Computed values

BiB2O4F [#145] / GW (G0W0@r²SCAN) / calculated minimum direct band gap: 6.93 eV / QP renormalization factor Z_VBM: 0.79 / quasiparticle residue at the bottom of the conduction band: 0.84 / calculated band gap including spin-orbit coupling: 6.03 eV / calculated minimum direct band gap with spin-orbit coupling: 6.05 eV [expt.: band gap = 4.43 eV (powder, 295 K, UV-Vis diffuse reflectance)]
IrRh3Ni [#2] / r2SCAN / mean Bader basin volume V_Bader of Ni: 10.4 Å³ / mean Bader basin volume V_Bader of Rh: 13.6 Å³ / mean Bader basin volume V_Bader of Ir: 15.2 Å³
RuLiNa3O5 [#2] / HSE06 / calculated minimum direct band gap: 1.55 eV
CuLuBaSe3 [#63] / r²SCAN+rVV10 / occupied Cu 3d band centre relative to the VBM: -1.96 eV / n(Se 4p) per atom summed over filled states: 5.0 / occupied Se 4p band centre relative to the VBM: -2.91 eV
YSrBaSbO6 [#16] / r2SCAN / electron density-of-states effective mass: 0.43 m₀ / N_c at 300 K: 7.1e+18 per cm³ / gap to the next-higher conduction band: 0.13 eV / effective mass of holes: 2.6 m₀ / effective hole mass for density of states calculations: 3.5 m₀ / effective DOS N_v (T = 300 K): 1.7e+20 per cm³
Na2PtSe2O6 [#12] / r²SCAN shifted to the HSE06 gap / E_onset (direct absorption, α = 1/μm): 3.85 eV / calculated absorption onset energy minus bandgap: 0.38 eV / E_onset (direct absorption, α = 10/μm): 5.03 eV / direct-transition absorption coefficient α(589 nm): 0.00 per μm / η_max of an ideal 0.5 μm thick solar cell (direct transitions only): 0.5 %
SrCa2AsCl3 [P4/mmm] / r²SCAN+rVV10 / mean Bader basin volume V_Bader of Sr: 18.2 Å³ / mean Bader basin volume V_Bader of Ca: 14.4 Å³ / mean Bader basin volume V_Bader of As: 42.7 Å³ / mean Bader basin volume V_Bader of Cl: 35.6 Å³
ordered Mg3In1.5Al0.5 [#164] / r2SCAN / bulk resistivity times mean free path along the axis where the product is largest: 12.1 ×10⁻¹⁶ Ω m²
WSm6O12 [#148] / r²SCAN shifted to the HSE06 gap / real part of the refractive index at 589 nm with the electric field perpendicular to c: 2.10 / RI at 589 nm (along c): 2.06
CuNpPO [#129] / r2SCAN / largest on-site spin moment (sphere-integrated): 2.81 μ_B
Li4CuAl3O8 [R-3m] / r2SCAN / effective mass of electrons: 2.90 m₀
CuLi5Te3 [#15] / r2SCAN / mean Bader basin volume V_Bader of Li: 4.0 Å³ / mean Bader basin volume V_Bader of Cu: 18.7 Å³ / mean Bader basin volume V_Bader of Te: 53.0 Å³
NpSc3K3Te8 [#166] / r²SCAN+rVV10 / formation energy per atom: -1.40 eV per atom
PtNi2S6 [#12] / r²SCAN+rVV10 / effective hole mass for density of states calculations: 3.6 m₀ / effective DOS N_v (T = 300 K): 1.7e+20 per cm³ / energy separation between the two highest valence bands: 0.18 eV
Hf5NbRu6 [Immm] / r2SCAN / n(Hf 5d) per atom summed over filled states: 2.9 / occupied Hf 5d band center relative to the Fermi level: -3.36 eV / n(Nb 4d) per atom summed over filled states: 4.0 / occupied Nb 4d band center relative to the Fermi level: -3.43 eV / n(Ru 4d) per atom summed over filled states: 7.3 / occupied Ru 4d band center relative to the Fermi level: -3.23 eV
Cu5In [P4/mmm] / r2SCAN / minimum Cu–Cu interatomic distance: 2.49 Å / d_NN(Cu–In): 2.76 Å